First-principles data

Li4GeS4 (Pnma) / r²SCAN / electron Frohlich coupling 2.88 / electron polaron binding 101 meV / electron polaron mass 1.4 m_e / hole Frohlich coupling 3.43 / hole polaron binding 120 meV / hole polaron mass 2.6 m_e
Zr2N2S (P-3m1), holes / HSE06+SOC / Seebeck coefficient at 900 K (doping 1e+18 per cm³) 556 μV/K / Seebeck coefficient at 900 K (doping 1e+19 per cm³) 360 μV/K / Seebeck coefficient at 900 K (doping 1e+20 per cm³) 182 μV/K / Seebeck coefficient at 900 K (doping 1e+21 per cm³) 76 μV/K
YInSe2 (R3m, no. 160) / r²SCAN+rVV10 / mean phonon frequency (Y) 141 cm-1 / mean phonon frequency (In) 46 cm-1 / mean phonon frequency (Se) 124 cm-1
Ca4MgSi2N6 (Fddd, no. 70) / r²SCAN / highest polar longitudinal frequency 960 cm-1
Ge3As2P (C2/m, no. 12), p-type transport / r²SCAN+SOC (remark: The undoped crystal's own electrons and holes change the coefficient by 10 μV/K or more up to 10¹⁸ per cm³ at 600 K and up to 10¹⁹ at 900 K, and the second set's often at heavier doping and lower temperature too. Those values hang on the gap, and on giving electrons and holes the same relaxation time. r2SCAN usually makes a gap too narrow. HSE06 gives these bands a gap of 0.98 eV) / Seebeck coefficient at 600 K (doping 1e+18 per cm³) 530 μV/K / Seebeck coefficient at 600 K (doping 1e+19 per cm³) 347 μV/K / Seebeck coefficient at 600 K (doping 1e+20 per cm³) 161 μV/K / Seebeck coefficient at 600 K (doping 1e+21 per cm³) 32 μV/K
ScPSe4 (P-1, no. 2) / r²SCAN+SOC (remark: The undoped crystal's own electrons and holes change the coefficient by 10 μV/K or more up to 10¹⁸ per cm³ at 900 K, and the second set's often at heavier doping and lower temperature too. Those values hang on the gap, and on giving electrons and holes the same relaxation time. r2SCAN usually makes a gap too narrow. HSE06 gives these bands a gap of 1.72 eV) / undoped Seebeck coefficient (best conducting, 600 K) 1 μV/K / undoped Seebeck coefficient (best conducting, 900 K) -60 μV/K / undoped Seebeck coefficient (second, 600 K) -897 μV/K / undoped Seebeck coefficient (second, 900 K) -608 μV/K / undoped Seebeck coefficient (third, 600 K) 338 μV/K / undoped Seebeck coefficient (third, 900 K) 281 μV/K
BaAs2 (Pc, no. 7), conduction electrons / r²SCAN+SOC (remark: The undoped crystal's own electrons and holes change the coefficient by 10 μV/K or more up to 10¹⁸ per cm³ at 600 K and up to 10¹⁹ at 900 K, and the second set's often at heavier doping and lower temperature too. Those values hang on the gap, and on giving electrons and holes the same relaxation time. r2SCAN usually makes a gap too narrow. HSE06 gives these bands a gap of 0.82 eV) / highest power factor over relaxation time (with a coefficient of at least 100 microvolt per K, 300 K) 3.5 ×10¹⁰ W/(m K² s) / highest power factor over relaxation time (with a coefficient of at least 100 microvolt per K, 600 K) 14 ×10¹⁰ W/(m K² s)
SrNi2F8 (C2), at 600 K / r²SCAN+U / lattice thermal conductivity within one 100 nm grain (a) 0.97 W/(m K) / lattice thermal conductivity within one 100 nm grain (b) 1.2 W/(m K) / lattice thermal conductivity within one 100 nm grain (c) 1.5 W/(m K)
Ce3Cu3Sb4 (I-43d, no. 220), at T = 300 K / r²SCAN / lattice thermal conductivity 2.6 W/(m K) / isotopically pure lattice thermal conductivity 2.6 W/(m K) / lattice thermal conductivity in 100 nm grains 1.9 W/(m K) / lattice thermal diffusivity 1.5 mm²/s / isochoric heat capacity 1.71 MJ/(m³ K) / heat capacity weighted anharmonic linewidth percent of frequency 1.1; vs expt.: thermal conductivity 1.6 W/(m K) (300 K, less the electrons' part)
SrCaTi2O6 (Pmc2_1, no. 26), at T = 300 K / r²SCAN / cubic forces at classical thermal displacements percent of harmonic 14 / four phonon percent of heat carrying phonons scattering 10 / tunnelling percent of conductivity 37
orthorhombic germanium(IV) sulfide, p-type transport / HSE06+SOC (remark: The holes are so heavy that they may hop rather than move in bands, which the calculation assumes) / highest power factor over relaxation time (300 K) 10 ×10¹⁰ W/(m K² s) / highest power factor over relaxation time (600 K) 13 ×10¹⁰ W/(m K² s) / highest power factor over relaxation time (900 K) 14 ×10¹⁰ W/(m K² s)
Na5Nd4Si4O16F (I-4, no. 82) / r²SCAN / largest longitudinal e 0.13 C/m² / largest longitudinal d 1.7 pC/N / largest shear d 7.0 pC/N / size of hydrostatic d 0.0 pC/N / largest longitudinal g 15.6 mV m/N / largest thickness coupling k2 0.1 %
SrSc2O4 (Fd-3m), holes / HSE06+SOC / Seebeck coefficient at 600 K (doping 1e+18 per cm³) 799 μV/K / Seebeck coefficient at 600 K (doping 1e+19 per cm³) 601 μV/K / Seebeck coefficient at 600 K (doping 1e+20 per cm³) 403 μV/K / Seebeck coefficient at 600 K (doping 1e+21 per cm³) 208 μV/K
Bi4In2S9 (P-3c1, no. 165) / r²SCAN+SOC (remark: The undoped crystal's own electrons and holes change the coefficient by 10 μV/K or more up to 10¹⁸ per cm³ at 600 K and up to 10¹⁹ at 900 K, and the second set's often at heavier doping and lower temperature too. Those values hang on the gap, and on giving electrons and holes the same relaxation time. r2SCAN usually makes a gap too narrow. HSE06 gives these bands a gap of 0.86 eV) / undoped Seebeck coefficient (a, 300 K) -647 μV/K / undoped Seebeck coefficient (a, 600 K) -330 μV/K / undoped Seebeck coefficient (a, 900 K) -224 μV/K
Sc3As2Te (I4/mmm, no. 139) / PBEsol+SOC / resistivity rise at 300 K 0.37 % per K / resistivity at 77 K 2.8 μΩ cm / resistivity of 8nm wire along best of three axes at 300 K 38 μΩ cm / current weighted mean free path at 300 K 9.8 nm / Drude lifetime at 300 K 15 fs / electronic thermal conductivity by Wiedemann Franz at 300 K 35 W/(m K)
Tl2Au2P2Se6 (C2/m, no. 12), conduction electrons / HSE06+SOC / Seebeck coefficient at 300 K (doping 1e+18 per cm³) -426 μV/K / Seebeck coefficient at 300 K (doping 1e+19 per cm³) -240 μV/K / Seebeck coefficient at 300 K (doping 1e+20 per cm³) -105 μV/K / Seebeck coefficient at 300 K (doping 1e+21 per cm³) -23 μV/K
MgCdO2 (Cm, no. 8) / r²SCAN+SOC / undoped carriers of each sign (900 K) 1.4e+16 per cm³
Ti2RuPdSb2 (I-42d, no. 122) / r²SCAN / elastic constant (C11) 211 GPa / elastic constant (C12) 112 GPa / elastic constant (C13) 113 GPa / elastic constant (C33) 215 GPa / elastic constant (C44) 62.5 GPa / elastic constant (C66) 59.6 GPa
CdZnSn2Sb4 (I-4, no. 82), at T = 300 K / r²SCAN+rVV10 / lattice thermal conductivity 7.1 W/(m K) / isotopically pure lattice thermal conductivity 7.2 W/(m K) / lattice thermal conductivity in 100 nm grains 3.1 W/(m K) / lattice thermal diffusivity 5.8 mm²/s / isochoric heat capacity 1.22 MJ/(m³ K) / heat capacity weighted anharmonic linewidth percent of frequency 1.2
lanthanum oxyorthosilicate (La2SiO5) (C2/c, no. 15), conduction electrons / HSE06+SOC / Seebeck coefficient at 300 K (doping 1e+18 per cm³) -438 μV/K / Seebeck coefficient at 300 K (doping 1e+19 per cm³) -244 μV/K / Seebeck coefficient at 300 K (doping 1e+20 per cm³) -88 μV/K / Seebeck coefficient at 300 K (doping 1e+21 per cm³) -42 μV/K
CeNi2As2 (P4/nmm) / r²SCAN / vibrational free energy (50 K) 28 meV/atom / vibrational free energy (100 K) 24 meV/atom / vibrational free energy (200 K) 4 meV/atom / vibrational free energy (298 K) -27 meV/atom / vibrational free energy (600 K) -167 meV/atom / vibrational free energy (1000 K) -411 meV/atom
Ag3CrF7 (Cm, no. 8) / r²SCAN+U / mean on site force constant (Ag) 82 N/m / mean on site force constant (Cr) 431 N/m / mean on site force constant (F) 97 N/m
CaTiSi2O7 (C2), electrons / r²SCAN+SOC (remark: The electrons are so heavy that they may hop rather than move in bands, which the calculation assumes) / highest power factor over relaxation time (300 K) 4.0 ×10¹⁰ W/(m K² s) / highest power factor over relaxation time (600 K) 4.3 ×10¹⁰ W/(m K² s) / highest power factor over relaxation time (900 K) 4.9 ×10¹⁰ W/(m K² s)
CrIr3 (Pm-3m) / r²SCAN / vibrational free energy (50 K) 31 meV/atom / vibrational free energy (100 K) 28 meV/atom / vibrational free energy (200 K) 10 meV/atom / vibrational free energy (298 K) -18 meV/atom / vibrational free energy (600 K) -149 meV/atom / vibrational free energy (1000 K) -381 meV/atom